formula  symmetry  system  functional  remark  theoretical E_g [eV]  measured
LuBiO4  P2/c  -  G0W0 with spin-orbit coupling  -  2.0  -
In8(AsClF5)(AsF6)7  P1  -  HSE06  -  4.2  -
Dy2TlN  P63/mmc  -  HSE06  4f levels left out  0.0  -
CdAu2GeSe2S2  C2  -  G0W0 with spin-orbit coupling  -  2.6  -
Ag3SbS4  Pmn21  -  HSE06  -  1.3  -
baddeleyite-type NbON  P21/c  -  r²SCAN  -  2.0  NbON (P21/c): optical gap 2.1 eV (at an unstated temperature, on a film)
Ca2Mn3O8  C2/m  -  HSE06  -  3.5  -
BaRhF5  C2/c  start: r²SCAN  GW (G0W0 from r²SCAN)  -  3.7  -
Al10Si2O19  Pm  -  HSE06  -  5.8  -
Cd2SnGeP4  I-4  -  DD-r²SCANH with spin-orbit coupling  -  1.5  -
hatchite (TlAgPbAs2S5)  -  -  r²SCAN  -  1.7  -
AgZnInSe3  C2221  -  r²SCAN  -  0.7  -
NbSb7F40  P-1  -  HSE06  -  6.0  -
Bi3AuO6  P2/m  -  r²SCAN  -  1.5  -
ordered Mg0.75Zn0.25O  Pm-3m  -  an optimally tuned hybrid with spin-orbit coupling  -  5.7  -
In12NbSb3O28  C2/m  -  HSE06  -  2.5  -
Li2ZrS3  C2/m  -  HSE06  -  2.3  -
La3In5O12  Ia-3d  -  DD-r²SCANH with spin-orbit coupling  -  4.7  -
Mo11OsSi24  P1  -  HSE06  -  0.3  -
Mg2ZnAs2  P3m1  -  HSE06  -  1.1  -
silicon diselenide  P42/nmc  -  HSE06+D3  -  1.8  SiSe2 (phase not stated): band gap 2.4 eV
PbLa2S4  I-42d  -  HSE06  -  2.8  -
KInCr2O8  R-3  -  HSE06  -  4.1  -
Sc2TeO6  P321  -  HSE06  -  5.0  -
Li2CdGeSe4  Pmn21  -  HSE06  -  2.5  Li2CdGeSe4 (orthorhombic): band gap 2.5 eV
La3Cu3Bi4  I-43d  -  r²SCAN+rVV10  -  0.5  -
Ti2MoB2  P4/mbm  -  r²SCAN  -  0.0  -
Ag8In7TcTe8Se8  C2  -  HSE06  -  0.9  -
Sc9Al3O2  P-3m1  -  r²SCAN  -  0.0  -
M-yttrium tantalate  -  -  DD-RSH-CAM with spin-orbit coupling  -  7.0  band gap 5.0 eV (transmittance)
SrBi2O6  P-31m  -  DD-r²SCANH with spin-orbit coupling  -  3.8  optical gap 2.0 eV (diffuse reflectance)
chalcopyrite BeSnAs2  I-42d  -  DD-r²SCANH with spin-orbit coupling  -  1.2  -